{"compound": "PbBaZr2O6", "space_group": "No. 123", "system": "uniaxially strained by +2% along [100]", "method": "GGA-PBEsol", "volume [Å³ per atom]": 14.6}
{"compound": "ordered NiGe0.125Si0.875", "space_group": "No. 6", "method": "r²SCAN", "volume [Å³ per atom]": 12.1}
{"compound": "TeMoO6", "space_group": "No. 123", "system": "7.5 GPa", "method": "SevenNet-l3i5 (machine-learned potential)", "volume [Å³ per atom]": 13.6}
{"compound": "w-boron nitride", "system": "(11-20) biaxial strain, ε = -0.8%", "method": "PET-OMAD-S (machine-learned potential)", "volume [Å³ per atom]": 5.8, "experiment": "unstrained BN (F-43m): volume = 5.91 Å³/atom (diffraction)"}
{"compound": "RhCoPd2", "space_group": "No. 12", "method": "SevenNet-l3i5 (machine-learned potential)", "volume [Å³ per atom]": 14.3}
{"compound": "MgZn4Te5", "space_group": "R3m", "method": "GGA-PBE", "volume [Å³ per atom]": 30.5}
{"compound": "CaPbZr2O6", "space_group": "No. 25", "method": "GGA-PBEsol", "volume [Å³ per atom]": 14.2}
{"compound": "SnSi2O6", "space_group": "No. 15", "system": "(100) biaxial strain, ε = +0.5%", "method": "rigid-ion Morse (force field)", "volume [Å³ per atom]": 12.3}
{"compound": "ordered Cd0.5Zn0.5S", "space_group": "No. 156", "method": "PBE+D3(BJ)", "volume [Å³ per atom]": 22.4}
{"compound": "ordered Hf0.5Zr0.5As2", "space_group": "No. 31", "system": "(100) biaxial strain, ε = +3%", "method": "MACE-MPA-0 (machine-learned potential)", "volume [Å³ per atom]": 19.8}
{"compound": "IrCo7Si4", "space_group": "No. 25", "method": "GGA-PBEsol", "volume [Å³ per atom]": 10.9}
{"compound": "spinel magnesium gallium oxide", "system": "(001) biaxial strain, ε = -2%", "method": "SevenNet-0 (machine-learned potential)", "volume [Å³ per atom]": 10.7}
{"compound": "L12 Au3Ni", "method": "GGA-PBEsol", "remark": "doubtful", "volume [Å³ per atom]": 15.4}
{"compound": "ScB5N6", "space_group": "No. 155", "system": "1 GPa", "method": "PET-MAD-S 1.6+D3(BJ) (machine-learned potential)", "volume [Å³ per atom]": 9.4}
{"compound": "TaVP2", "space_group": "No. 5", "system": "(001) biaxial strain, ε = +0.5%", "method": "r²SCAN", "volume [Å³ per atom]": 14.7}
{"compound": "Ti2CoCu", "space_group": "P4/mmm", "system": "+1% uniaxial strain along [100]", "method": "EAM (force field)", "volume [Å³ per atom]": 14.5}
{"compound": "Zr2Nb3C2N3", "space_group": "No. 160", "system": "3 GPa", "method": "vdW-DF2", "volume [Å³ per atom]": 12.3}
{"compound": "ordered Al2Ge0.5Si0.5S5", "space_group": "No. 31", "system": "(001) biaxial strain, ε = +1.6%", "method": "GGA-PBE", "volume [Å³ per atom]": 22.4}
{"compound": "TiNiGeV", "space_group": "No. 31", "method": "GGA-PBEsol", "volume [Å³ per atom]": 13.4}
{"compound": "α-trimagnesium dibismuthide", "space_group": "No. 164", "method": "DFT-LDA", "volume [Å³ per atom]": 27.3}
{"compound": "Ta9Re4Co", "space_group": "No. 194", "method": "GGA-PBE", "volume [Å³ per atom]": 17.3}
{"compound": "Na2AuP", "space_group": "No. 63", "method": "GGA-PBE", "volume [Å³ per atom]": 22.1}
{"compound": "GaVS4", "space_group": "Cmmm", "method": "GGA-PBEsol", "volume [Å³ per atom]": 18.3}
{"compound": "Mn2O3 (manganic oxide)", "space_group": "No. 63", "method": "PET-OMat-S (machine-learned potential)", "volume [Å³ per atom]": 11.9, "experiment": "Mn2O3 (Ia-3): volume = 10.43 Å³/atom (diffraction)"}
{"compound": "xenotime-type scandium orthoarsenate", "method": "MACE-MPA-0 (machine-learned potential)", "volume [Å³ per atom]": 12.1}
{"compound": "TmCu2In", "space_group": "Fm-3m", "method": "GGA-PBEsol", "volume [Å³ per atom]": 17.4, "experiment": "volume = 17.25 Å³/atom (diffraction)"}
{"compound": "ordered In0.5Ga0.5As", "space_group": "No. 43", "method": "GGA-PBEsol", "volume [Å³ per atom]": 25.3}
{"compound": "ordered Zr0.5Ti0.5Si", "space_group": "No. 11", "system": "(010) biaxial strain, ε = -0.5%", "method": "GGA-PBE", "volume [Å³ per atom]": 16.3}
{"compound": "ordered Mg0.2Zn0.8O", "space_group": "No. 44", "system": "uniaxially strained by -1.2% along [010]", "method": "r²SCAN", "volume [Å³ per atom]": 11.8}
{"compound": "B2 AuZn", "method": "GGA-PBE", "volume [Å³ per atom]": 16.2, "experiment": "volume = 16.23 Å³/atom (diffraction)"}
{"compound": "MgAgAs-type ScAuSn", "system": "uniaxially strained by +3% along [001]", "method": "RPBE", "volume [Å³ per atom]": 23.8, "experiment": "unstrained ScAuSn (F-43m): volume = 22.04 Å³/atom (diffraction)"}
{"compound": "ordered W0.25Mo0.75Se0.25Te1.75", "space_group": "No. 6", "method": "PBE+D3(BJ)", "volume [Å³ per atom]": 23.8}